| Compound | Space group | System | observed | Functional | Remark | Result |
|---|---|---|---|---|---|---|
| monoclinic GaAl3N2P2 | Pm | neutral P vacancy (next to 4 Al), supercell size: 32 atoms | - | PBE | doubtful | net spin moment of the cell 0.332 μB; largest spin moment on one atom 0.020 μB |
| tetragonal BaSr3Sn4O12 | P-42m | - | - | PBEsol | doubtful: it includes the strain energy of another functional's geometry | energy of formation -2.35 eV/atom |
| Na3VO4 | I-42m | (100) surface, 7.5 Å film | - | PBE | - | calculated band gap 1.95 eV |
| monoclinic SnPtSe4 | P2/m | substitutional Zr on the Sn site, 1 of 4 replaced | - | rev-vdW-DF2 | - | density of states within about 0.4 eV of the Fermi level 0.188 states/eV per atom |
| orthorhombic Cd2SSe | Pmc2_1 | (010) surface, thickness t = 21.9 Å | - | PBEsol | - | electron affinity 4.79 eV |
| gamma-CsPbI3 | - | (010) surface, thickness t = 4.9 Å | CsPbI3 (orthorhombic perovskite, Pnma): ionisation energy = 6.25 eV (film, UPS with fitted band onset) | WC | - | ionization energy 5.86 eV |
| NaLaOSe | R3m | (11-20) surface, 8.0 Å film | - | r2SCAN | - | electron affinity 1.96 eV |
| NbWSe4 | P-6m2 | neutral Se vacancy (next to 3 Nb), 24-atom cell | - | PBE | - | density of states within about 0.4 eV of the Fermi level 0.276 states/eV per atom |
| trigonal TaNbC2 | P3m1 | neutral H interstitial, 36-atom supercell, referenced to the pure elements | - | PBE | - | defect formation energy 1.06 eV |
| monoclinic AgAlTe2 | Pm | substitutional Pt on the Ag site (site 2 of 4), 1 of 8 replaced | - | r2SCAN | doubtful: it includes the strain energy of another functional's geometry | substitution energy -1.43 eV |
| rhombohedral MnO | R-3m | - | ordered moment = 4.45 μB (AF rB1 (rhombohedrally distorted B1), for Mn) | PBEsol | - | largest spin moment on one atom 4.263 μB |
| trigonal CdZn3S2Se2 | P3m1 | - | - | LDA | - | energy of formation -0.70 eV/atom |
| rock-salt LiBr | Fm-3m | (001) surface, 16.5 Å film | bulk LiBr (Fm-3m): band gap = 7.6 eV | PBE | - | calculated smallest direct gap 4.885 eV |
| hexagonal AgMg3 | P6_3/mmc | (0001) surface, thickness t = 7.3 Å | - | PBEsol | - | mean distance to the nearest neighbour 2.969 Å; distance between the film's outermost nuclei 5.143 Å; shortest distance between two atoms 2.890 Å |
| Sc4InN5 | C2/m | (100) surface, 9.2 Å film | - | PBEsol | - | work function 3.52 eV |
| rhombohedral In2GaAlSb4 | R3m | neutral In on the Ga site, 32-atom supercell, referenced to the pure elements | - | PET-MAD-S 1.6 (machine-learned potential) | - | defect formation energy -0.05 eV |
| rhombohedral LiSr3AsO6 | R-3c | - | - | PBEsol | - | static permittivity 13.3 |
| MgMnS2 | Cm | - | - | PBE | not the ground state | lattice constant a 6.297 Å; lattice constant b 3.637 Å; lattice constant c 6.631 Å; density 3.300 g/cm³; mean distance to the nearest neighbour 2.600 Å; β of the conventional cell 108.2 ° |
| Al3P2As | - | slab model of the (100) surface, roughly 8 Å in thickness, a {110} face of the cubic parent, outermost arsenic substituted with antimony | - | PBE | - | ionization energy 5.41 eV |
| monoclinic Fe6Co4NiPt | C2/m | - | - | PBE | - | net moment 2.10 μB/atom |
| tetragonal RhAuPb4 | I422 | (100) surface, thickness t = 13.9 Å | - | PBEsol | - | work function 3.80 eV |
| Zn2BVAs4 | I-4 | - | - | PBEsol | - | lattice constant a 5.352 Å; lattice constant c 10.86 Å |
| PbFCl-type SrFI | - | 2D sheet, 2L | - | PBE+D3(BJ) | doubtful | hole mass (harmonic mean over directions) 0.689 m_e |
| orthorhombic Ta3Ti | Cmmm | (010) surface, thickness t = 4.7 Å | - | PBE | - | surface energy 2.21 J/m2 |